Simulation summary

At the r2SCAN meta-GGA level, Nb<sub>5</sub>Cu(110) [P4/mmm] (9.3 Å thin film) shows an average nearest-neighbour interatomic distance of 2.724 angstrom, a z<sub>max</sub> − z<sub>min</sub> of the slab's atomic positions of 7.086 angstrom and a shortest interatomic distance of 2.702 angstrom.

According to DFT (PBEsol), a substitutional Pb impurity at the Si site (6-fold site) in Sc<sub>2</sub>ZrNi<sub>4</sub>Si<sub>4</sub> [Immm] (on 1 of 16 sublattice sites) has an energy of substitution of 2.83 eV.

At the r2SCAN+D3(BJ) level, the neutral Pt vacancy (next to 1 S and 5 Se) in TaPt<sub>2</sub>SSe<sub>5</sub> [Cm] (36 atoms per supercell) shows an average outward displacement of the defect's nearest neighbors of 0.042 angstrom and a displacement d<sub>max</sub> of the most displaced host atom of 0.757 angstrom.

According to MACE-MPA-0 (machine-learned potential), TiRu<sub>4</sub>Si<sub>2</sub>Ge [Pmmm] has a speed of sound (shear waves, polycrystal) of 3.681 km s⁻¹ and a θ<sub>D</sub> from elastic constants of 517.5 K.

According to mBEEF, a substitutional Cd impurity at the In site (site 4 of 6) in In<sub>2</sub>PSb [Pm] (on 1 of 12 sublattice sites) (remark: doubtful: it includes the strain energy of another functional's geometry) has an energy of substitution of 0.51 eV.

At the HSEsol level, a neutral Ni vacancy in La2Ru3Ni [R-3m] (24-atom cell) shows an electronic density of states near the Fermi level (within about 0.4 eV) of 0.508 states/eV per atom.

According to HSE06 hybrid DFT, a substitutional vanadium impurity at the Ti site in B11 TiAg (on 1 of 16 sublattice sites) has an energy of substitution of 0.81 eV.

At the vdW-DF-C09 level, Ni<sub>2</sub>SiO<sub>4</sub> spinel shows a maximum spin magnetic moment on a single atom of 1.550 μB. In the lab, Ni2SiO4 (Pnma) shows an ordered moment of 2.08 μB (for Ni, the larger of two sites' moments, at 2 K, by neutron diffraction, on a powder).

At the SOGGA11 level, a neutral Hf interstitial in Hf2NbAl [Cmcm] (32-atom cell, from the pure elements) (remark: doubtful: it includes the strain energy of another functional's geometry) shows a formation energy E<sub>f</sub> of 4.87 eV.

According to DFT (PBEsol), Sr<sub>2</sub>HfTiO<sub>6</sub> [I4/m] has an enthalpy of formation of -3.39 eV per atom.

According to r2SCAN+D3(BJ), a substitutional Ge impurity at the Ga site (site 4 of 4) in Ga<sub>4</sub>SeS<sub>3</sub> [P-6m2] (on 1 of 24 sublattice sites) (remark: doubtful) has a total spin magnetic moment of the cell of 0.250 μB and a maximum spin magnetic moment on a single atom of 0.048 μB.

According to r2SCAN meta-GGA, K2HgSiTe4 [I-42m] has a lattice constant a of 8.617 angstrom and a c-axis length of 7.272 angstrom.

According to DFT (PBEsol), the neutral Sb vacancy in a sheet of SbSe<sub>2</sub> (48 atoms per supercell) has a vacuum work function of 5.32 eV.

At the HSE06 hybrid DFT level, AgCu<sub>5</sub>Zn<sub>4</sub>(101) [P4/mmm] (5.7 Å thin film) shows a vacuum work function of 4.11 eV.

At the DFT-LDA level, NbRu<sub>2</sub>Fe(110) [P4/mmm] (11.0 Å thin film) shows a total magnetic moment per atom of 0.91 μB/atom.

At the DFT (PBEsol) level, a substitutional P impurity at the O site (site 1 of 3) in Sr<sub>2</sub>ZnO<sub>3</sub> [Pnma] (on 1 of 24 sublattice sites) shows a total spin magnetic moment of the cell of 1 μB and a maximum spin magnetic moment on a single atom of 0.331 μB.

According to HSE06 hybrid DFT, NbMn [Pm-3m] has an electronic density of states near the Fermi level (within about 0.4 eV) of 0.265 states/eV per atom.

At the r2SCAN meta-GGA level, NaBa<sub>2</sub>O<sub>6</sub>I(110) [Fm-3m] (8.8 Å thin film) shows a surface energy σ of 0.91 J/m^2.

According to DFT (PBEsol), the neutral F vacancy in Mn<sub>2</sub>SnF<sub>6</sub> [P-31m] (27 atoms per supercell) has a calculated energy gap between occupied and unoccupied states of 0.870 eV.

According to HSE06 hybrid DFT, Ca<sub>4</sub>GeTe<sub>5</sub> [I4/mmm] has a real refractive index (193 nm) of 1.876 and an extinction coefficient κ (λ = 193 nm) of 2.043.

According to HSE06 hybrid DFT, IrCo<sub>2</sub>NiGa<sub>4</sub>(11-20) [R-3m] (8.2 Å thin film) (remark: doubtful: the cells may be in different spin or electronic states, so their differences needn't come from the stated change) has an electronic density of states near the Fermi level (within about 0.2 eV) of 0.235 states/eV per atom and a spin polarization near the Fermi level of -14.61 %.

According to r2SCAN meta-GGA, Zr<sub>5</sub>NbFe<sub>3</sub>Zn<sub>3</sub> [Cmm2] has a total magnetic moment per atom of 0.15 μB/atom.

At the HISS level, the (110) surface of In8Sn3 [C2/m] (4.3 Å film) shows a calculated E<sub>gap</sub> of 0.00 eV.

According to N12, pyrite-type GeN<sub>2</sub>(001) [Pa-3] (4.7 Å thin film) has an ionisation energy of 4.95 eV.

According to TM, Ru2AlGa3 [C2] has an enthalpy of formation of -0.57 eV per atom.

According to MACE-MPA-0 (machine-learned potential), cubic double perovskite Ba<sub>2</sub>YNbO<sub>6</sub> has an enthalpy of formation of -3.19 eV per atom.

According to HSE06 hybrid DFT, a substitutional Br impurity at the S site in Cu<sub>3</sub>VS<sub>3</sub>Se [R3m] (on 1 of 12 sublattice sites) (remark: doubtful: it includes the strain energy of another functional's geometry) has an energy of substitution of 0.39 eV.

At the DFT-LDA level, IrPt2 [P-3m1] shows an electronic density of states near the Fermi level (within about 0.4 eV) of 1.402 states/eV per atom.

At the SG4 level, a substitutional Te impurity at the Sb site (next to 1 Ga and 3 In) in In<sub>6</sub>Ga<sub>2</sub>As<sub>5</sub>Sb<sub>3</sub> [Pm] (on 1 of 6 sublattice sites) (remark: doubtful: it includes the strain energy of another functional's geometry) shows an energy of substitution of -0.16 eV.

According to OFR2, NbCrMo [Imma] has an enthalpy of formation of 0.08 eV per atom.

According to r2SCAN meta-GGA, neutral H at an interstitial site in Hf<sub>2</sub>AlN MAX phase [P6<sub>3</sub>/mmc] (32 atoms per supercell) has a displacement d<sub>max</sub> of the most displaced host atom of 0.110 angstrom.

According to AM05, Mo<sub>2</sub>V<sub>3</sub>Co [R-3m] has an enthalpy of formation of -0.01 eV per atom.